Task: estimate the rVV10 result for Hf$_{3}$VS$_{8}$ (P$\bar{3}$m1, trigonal).
Answer: maximum atom-resolved spin moment 1.103 μB

Q: What does r2SCAN give for NiZn2V6O18 (P-1)?
A: The maximum atom-resolved spin moment is 1.630 μB.

Task: estimate the PBEsol result for Cd$_{2}$MnO$_{4}$ (Fmmm, orthorhombic) (at 5 GPa).
Answer: maximum atom-resolved spin moment 2.469 μB

Task: estimate the PBE result for rutile CoF$_{2}$ ((001) in-plane biaxial strain of -1.2%).
Answer: maximum atom-resolved spin moment 2.588 μB, strain energy 1.942 meV per atom and direction-averaged in-plane stress σ$_{ip}$ (positive for tension) -1.688 GPa
Experimentally, unstrained CoF2 (rutile, P42/mnm) has an ordered moment of 2.57 μB (powder, for Co, neutron diffraction).

Q: What does LDA give for MnZnSb$_{2}$O$_{7}$ (C2, monoclinic) (uniaxial strain ∥ [010]: +1.6%)?
A: The maximum atom-resolved spin moment is 4.657 μB, the strain energy is 0.335 meV per atom and the uniaxial stress (+ tensile, − compressive) is 0.527 GPa.

Task: estimate the LDA result for Tm$_{4}$CdHgS$_{8}$ (F$\bar{4}$3m, cubic).
Answer: maximum atom-resolved spin moment 1.587 μB

Q: What does r2SCAN give for Pd2VO4 (P42/mbc)?
A: The maximum atom-resolved spin moment is 1.430 μB.

Task: estimate the r2SCAN result for YCo$_{2}$F$_{8}$ (I$\bar{4}$2m, tetragonal).
Answer: maximum atom-resolved spin moment 3.030 μB

Task: estimate the PBEsol result for VPO$_{3}$ (R3m, rhombohedral) (remark: not the ground state).
Answer: maximum atom-resolved spin moment 1.677 μB

Q: What does r2SCAN give for Sr$_{2}$CaMn$_{3}$O$_{6}$ (Fmmm, orthorhombic)?
A: The maximum atom-resolved spin moment is 4.240 μB.

Q: What does PBEsol give for LiFeAs2O7 (C2)?
A: The maximum atom-resolved spin moment is 3.976 μB.
In the lab, LiFeAs2O7 (C2) shows an ordered moment of 4.28 μB (for Fe, incommensurate spiral structure, neutron powder diffraction).

Q: What does PBE+U give for CsCrSiO$_{4}$ (Pnma, orthorhombic)?
A: The maximum atom-resolved spin moment is 2.860 μB.